Computed values

We ran r²SCAN on N$_{2}$H$_{8}$AtCl [F$\bar{4}$3m] (at a pressure of 1.5 GPa) (remark: without LO-TO splitting) and found that its highest zone-center phonon frequency is 3270 cm⁻¹.
When HfZrCoNi [Amm2] is calculated with PET-OMat-S (machine-learned potential) (remark: without LO-TO splitting), the highest zone-center phonon frequency is 211 cm⁻¹.
We ran HISS on Ag$_{3}$SO$_{4}$F [P$\bar{4}$3m] (remark: without LO-TO splitting) and found that its highest zone-center phonon frequency is 1133 cm⁻¹.
When GaAl3N4 [P3m1] is calculated with GGA-PBEsol (remark: without LO-TO splitting), the highest zone-center phonon frequency is 806 cm⁻¹.
We ran PET-OMat-S (machine-learned potential) on KLi2AsBr6 [R-3] (remark: without LO-TO splitting) and found that its highest zone-center phonon frequency is 273 cm⁻¹.
We ran r²SCAN on Rb$_{2}$SCl$_{6}$ [Fm$\bar{3}$m] (remark: without LO-TO splitting) and found that its highest zone-center phonon frequency is 342 cm⁻¹.
When Na2PtO2 [P-3m1] is calculated with GGA-PBEsol (remark: without LO-TO splitting), the highest zone-center phonon frequency is 393 cm⁻¹.
We ran r²SCAN on dibarium silicate [Fddd] (in the unit cell of Sr$_{2}$SiO$_{4}$) (remark: without LO-TO splitting) and found that its highest zone-center phonon frequency is 980 cm⁻¹. In experiments on unstrained Ba2SiO4 (Pnma), the highest zone-centre phonon is 910 cm⁻¹ (powder, Raman).
We ran GGA-PBEsol on Ca2Sc2O5 [P4/mmm] (remark: without LO-TO splitting) and found that its highest zone-center phonon frequency is 786 cm⁻¹.
When Mg3BeAs2O [P4/mmm] is calculated with MACE-MPA-0 (machine-learned potential) (remark: without LO-TO splitting), the highest zone-center phonon frequency is 729 cm⁻¹.
We ran r2SCAN+D3(BJ)-ATM on MgSc2Se4 [I-42m] (remark: without LO-TO splitting) and found that its highest zone-center phonon frequency is 304 cm⁻¹.
We ran HSE06+D3 on HOF [P2$_{1}$2$_{1}$2$_{1}$] (remark: without LO-TO splitting) and found that its highest zone-center phonon frequency is 3444 cm⁻¹.
We ran GGA-PBEsol on Lu$_{3}$As$_{2}$S [P$\bar{3}$m1] (remark: without LO-TO splitting) and found that its highest zone-center phonon frequency is 274 cm⁻¹.
When Li2MgGeS2Se2 [C2] is calculated with r²SCAN (remark: without LO-TO splitting), the highest zone-center phonon frequency is 382 cm⁻¹.
When RbGaH [R-3m] is calculated with GGA-PBEsol (remark: without LO-TO splitting), the highest zone-center phonon frequency is 1256 cm⁻¹.
When Be$_{4}$Se$_{3}$O [P$\bar{4}$3m] (+2% strain along the [110] axis, no transverse cell relaxation) is calculated with N12 (remark: without LO-TO splitting), the highest zone-center phonon frequency is 661 cm⁻¹.